Computed values

Cd₃Zn₃Se₂Te₄ (P3m1), +3% uniaxial deformation along [11̄00], cell otherwise fixed | PBE+D3(BJ) (remark: doubtful: the gap is so narrow that the bands may be crossed or inverted) | calculated electronic band gap: 0.14 eV
Pb₂HfTiO₆ (Amm2) | PBEsol | harmonic mean of the directional hole effective masses: 0.545 m_0
TaNb7N8 (Pmm2), +4.5% uniaxial strain along [010] | CHGNet 0.3.0 (machine-learned potential) | average volume per atom: 11.0 Å³ per atom
InAlPAs (P3m1), uniaxial strain ε = +3% along [112̄0] | PBE | ⟨ε⊥⟩: -0.769 %
Pb₂CuIn (P4/mmm) | vdW-DF-C09 | electronic DOS in a window of about ±0.2 eV centered on the Fermi energy: 0.404 states/eV per atom | average vF: 9.775 10⁵ m/s
WSSe, sheet, +1% biaxial strain in its plane | HSE06 | calculated direct band gap: 2.162 eV
SrCaHf2O6 (Fm-3m), on the lattice of SrCaTi2O6 | PBEsol | nearest-neighbor distance averaged over all atoms: 2.091 Å | average distance from the Hf site to its 6 nearest neighbors: 1.931 Å
Ba₂ZrTiO₆ (Pmm2) | PBE0 | calculated direct band gap: 4.514 eV
TiVS₂Se₂ (P3m1) | PBE+D3(BJ) | net spin moment: 0.13 μ_B/atom
Li2BiNbS6 (R3), on the lattice of Li2TaNbS6 | PBEsol | electronic DOS in a window of about ±0.2 eV centered on the Fermi energy: 0.612 states/eV per atom
BAl₃Sb₂As₂ (Amm2) | MACE-MPA-0 (machine-learned potential) | Debye temperature ΘD from the average sound velocity: 287.7 K
monoclinic Ag₂CO₃, -2.4% uniaxial deformation along [010], cell otherwise fixed | HSE06@PBE | calculated direct band gap: 2.638 eV
GaGe₂SbS₅ (P3m1) | rev-vdW-DF2 | density: 4.422 g/cc | nearest-neighbor distance averaged over all atoms: 2.607 Å | a-axis length: 3.767 Å | lattice parameter c: 15.19 Å | average distance from the S site to its first coordination shell: 2.675 Å
Ru₃NiSi₈ (R3̄m) | PET-OMat-S (machine-learned potential) | C44: 41.54 GPa | Poisson's ratio νH in the Hill approximation: 0.414 | longitudinal sound velocity vl (polycrystalline): 5.957 km/s | speed of sound (shear waves, polycrystal): 2.276 km/s | Debye temperature ΘD from the average sound velocity: 313.1 K
demicheleite-(Cl) (BiSCl), (001) in-plane biaxial strain of +1%, no out-of-plane cell relaxation | LDA | average electron effective mass: 0.81 m_0
NbCu (R3̄m) | PET-OMat-S (machine-learned potential) | average volume per atom: 15.6 Å³ per atom
SbNbC₂, sheet, uniaxial strain of -1.2% in the sheet plane, transverse to the shortest primitive vector | HSE06@PBE | calculated electronic band gap: 1.30 eV
WNbMo₂ (P2/m) | WC | average volume per atom: 16.0 Å³ per atom
Y₂Ge₂O₅ (P3̄m1) | rev-vdW-DF2 | harmonic mean of the directional hole effective masses: 1.614 m_0
Ga₂AlAs₃ (Imm2), uniaxial strain ε = -1.6% along [010] | PBEsol+D3(BJ) | calculated direct band gap: 1.032 eV
IrCo₃ (Cmmm) | PBE | net spin moment: 1.31 μ_B/atom
Te (Pm3̄m), initially R3̄m | rev-vdW-DF2 | average volume per atom: 32.4 Å³ per atom [measured: Te (P3221): volume 33.77 Å³/atom (diffraction)]
TiMo₃N₄ (C2/m) | r2SCAN | electronic DOS in a window of about ±0.2 eV centered on the Fermi energy: 0.393 states/eV per atom
Al₂NP (P3m1) | PBEsol (remark: without LO-TO splitting) | top zone-centre optical mode: 644 cm⁻¹